DFT results

formula	space group	system	method	remark	result	measured
rhombohedral ordered Sc₀.₂₅In₀.₅Al₀.₂₅N	R3m, rhombohedral	-	r²SCAN	-	computed band-gap energy 2.05 eV	-
monoclinic ordered CaS₀.₈Se₀.₂	C2/m, monoclinic	-	r²SCAN	-	hole effective mass (harmonic mean over directions) 0.563 m_0	-
L12 MnNi₃	-	uniaxial [001] strain of -2%	MEAM (force field)	-	mean atomic volume 11.2 A^3/atom	unstrained MnNi3 (Pm-3m): volume = 11.60 Å³/atom (diffraction)
BSeCl	Amm2	+2% uniaxial strain along [010]	LDA	-	strain energy Es 0.350 meV atom⁻¹; stress along the uniaxial loading direction (positive for tension) 0.295 GPa	-
trigonal ordered Ga₀.₂₅Al₀.₇₅As₀.₂₅Sb₀.₇₅	P3m1, trigonal	uniaxial [0001] strain of +2.4%	PBEsol+D3(BJ)	-	lowest zone-center optical phonon frequency (negative if imaginary) 39.55 1/cm	-
tetragonal Ga₂AlAs₃	I-4m2, tetragonal	+1% biaxial strain parallel to (001)	r²SCAN	-	strain perpendicular to the (001) plane -0.904 %	-
orthorhombic PdAgO₂	Pmmm, orthorhombic	+1% biaxial strain parallel to (001)	r²SCAN	-	longest center-to-vertex distance in the Pd coordination polyhedron 2.011 Å; strain perpendicular to the (001) plane -0.949 %	-
tetragonal Cs₂BaH₄	I4/mmm, tetragonal	-	PBEsol	-	Debye temperature derived from elastic moduli 153.5 K	-
L12 Cu₃Al	Pm-3m, cubic	-	OFR2	-	E_f -0.19 eV per atom	Cu3Al (phase not stated): formation enthalpy = -16.8 kcal/mol (298 K)
rhombohedral BaSrLaRuO₆	R3, rhombohedral	uniaxial ε_[11-20] = +3%, ε⊥ = 0	r²SCAN	not the ground state	lowest zone-center optical phonon frequency (negative if imaginary) 85.78 1/cm	-
tetragonal LaCoNiAs₂	I-4m2, tetragonal	uniaxial ε_[001] = -3%, ε⊥ = 0	rMS-RPBEl	doubtful: it relaxed to a cell whose proportions differ from the given one's by over 8%	average DOS within approximately ±0.2 eV of the Fermi level 0.549 states/eV per atom; spin polarization near the Fermi level -20.31 %; max. atomic spin moment ms 1.256 Bohr magnetons; strain energy Es 5.693 meV atom⁻¹; stress along the uniaxial loading direction (positive for tension) -3.350 GPa	-
CdZn3Ge2O8	R-3m	-	AM05	-	computed band-gap energy 1.15 eV	-
LuOBr	P4/nmm	-	LAK	doubtful: it includes the strain energy of another functional's geometry	E_f -3.20 eV per atom	-
gamma-TiAl	P4/mmm, tetragonal	-	LDA	-	mean atomic volume 15.2 A^3/atom	-
trigonal MgCd₂S₃	P-3m1, trigonal	-	revM11	-	computed minimum direct energy gap 7.266 eV	-
3C-SiC	-	+0.5% biaxial strain parallel to (110)	HSEsol	-	computed band-gap energy 2.13 eV	unstrained SiC (3C, F-43m): band gap = 2.2 eV (298 K)
YRu2RhB2	Cmmm	-	PBEsol	-	mean atomic volume 12.8 A^3/atom	-
Mg2NiAg	Fm-3m	-	PET-OMAD-S (machine-learned potential)	without LO-TO splitting	highest Γ-point phonon frequency 283 1/cm	-
hexagonal ScGa₃O₆	P-6m2, hexagonal	-	HSE12	-	computed minimum direct energy gap 4.311 eV	-
Li2Hg2PSb	R3m	-1.5% uniaxial strain along [1-100], other dimensions held	r²SCAN	-	average nearest-neighbor distance 2.664 Å; shortest Hg–neighbor distance in the first coordination shell 2.608 Å; longest center-to-vertex distance in the Hg coordination polyhedron 3.145 Å	-
rhombohedral ordered ZnAl₁.₅In₀.₅O₄	R-3m, rhombohedral	-	DD-r2SCANH	-	computed band-gap energy 6.07 eV	-
tetragonal TiNiIrSn	I-4m2, tetragonal	-	HSE06	doubtful: differences from other cells or methods may come from unequal k-meshes, smearings or other settings; without LO-TO splitting	highest Γ-point phonon frequency 253 1/cm	-
monoclinic ordered Cd₀.₅Zn₁.₅AuAg₃	C2/m, monoclinic	-	HSE06	-	computed band-gap energy 0.00 eV	-
monoclinic Y₃LuCo₄	Cm, monoclinic	at a pressure of 7.5 GPa	HSE06	doubtful: it relaxed to a cell whose proportions differ from the given one's by over 8%	mean atomic volume 18.0 A^3/atom	-